When an Al_Zn center in wurtzite ZnSe (space group P6₃mc) (16.7% Al doping, +2% biaxial strain in the (0001) plane) is calculated with LDA, the computed widest gap near the Fermi level is 0.945 eV and the computed gap between filled and empty levels is 0.000 eV. As measured, undoped ZnSe (wurtzite, P63mc) has a band gap of 2.83 eV (300 K, direct).
When a Cl_Se center in CdI2-type HfSe₂ (1 out of 18) is calculated with SCAN, the computed widest gap near the Fermi level is 0.683 eV and the computed gap between filled and empty levels is 0.000 eV. In experiments on undoped HfSe2 (P-3m1), the band gap is 1.13 eV.
When NbN (space group I4₁md) is calculated with PBE0@PBE, the computed widest gap near the Fermi level is 1.546 eV and the computed gap between filled and empty levels is 1.546 eV. Experiment gives NbN (δ, cubic, Fm-3m) a band gap of 0 eV (a metal, no gap).
When Bi substituting for Se (next to 3 W) in WMoSe4 (space group P-6m2) (1 in 16) is calculated with PBEsol, the computed widest gap near the Fermi level is 0.564 eV and the computed gap between filled and empty levels is 0.000 eV. Experimentally, Mo0.5W0.5Se2 (monolayer, P63/mmc) has an optical gap of 1.65 eV (monolayer, 12 K, photoluminescence).